First-principles data

Na3OCl (Pm-3m), S at the Cl position, sublattice concentration 1/8 by PW91 (remark: doubtful: it includes the strain energy of another functional's geometry) → ΔE_sub 2.4 eV
Li4GeS3O (Cmc21) by vdW-DF → cell volume per atom 18 Å³ per atom
HfNbC2(11-20) (R-3m), film thickness 8.0 Å by SevenNet-0 (machine-learned potential) → surface energy per unit area 2.9 J/m²
ZrTiGe2Si2 (C2), (100) surface, 4.4 Å film by PBEsol → surface energy per unit area 1.5 J/m²
In4Sb3As (P3m1), Al at the In position (site 4 of 4), sublattice concentration 1/16 by PBEsol → electronic density of states near the Fermi level (within about 0.4 eV) 0.052 states/eV per atom
CaAlAs (P3m1) by r2SCAN → electronic density of states near the Fermi level (within about 0.2 eV) 0.064 states/eV per atom
CuAl3 (P4/mmm) by EAM (force field) → cell volume per atom 16 Å³ per atom
Sb2S3 (R-3m), isolated sheet, number of layers: 3 by HSE06 → theoretical minimum vertical band gap 0.731 eV; vs measured: bulk Sb2S3 (Pnma): smallest direct gap 1.72 eV (single crystal, direct, optical absorption)
bcc Fe (Im-3m) by optB88-vdW → stiffness matrix element C44 72.10 GPa, maximum local spin moment 2.188 μ_B, Poisson's ratio (Voigt–Reuss–Hill average) 0.358, polycrystalline longitudinal sound velocity 6.097 km/s, aggregate shear-wave velocity VS 2.865 km/s, elastic Debye temperature θD 428.1 K; vs measured: C44 117.83 GPa (single crystal, 300 K), ordered moment 2.2 μB (for Fe, neutron scattering), Poisson's ratio 0.3 (298 K), longitudinal speed of sound 5.97 km/s (polycrystal, 300 K, inelastic X-ray scattering), transverse speed of sound 3.24 km/s (polycrystal, 295 K), Debye temperature 460 K (calorimetric, fit at T near theta/2)
Hf3N4 (I-43d), neutral Cu in an interstitial position, 28-atom supercell by PBEsol → theoretical largest Eg near the Fermi energy 1.625 eV, theoretical occupied-unoccupied gap 0.000 eV; vs measured: undoped Hf3N4 (cubic (c-Hf3N4), I-43d): band gap 1.8 eV
Cd2Zn3S4Se (Cm), As at the S position (site 4 of 4), sublattice concentration 1/12 by PBE (remark: doubtful) → net spin magnetisation per cell 0.411 μ_B, maximum local spin moment 0.060 μ_B
B20 RhSi(001) (P213), film thickness 9.4 Å by HSE06 → work function Φ 4.7 eV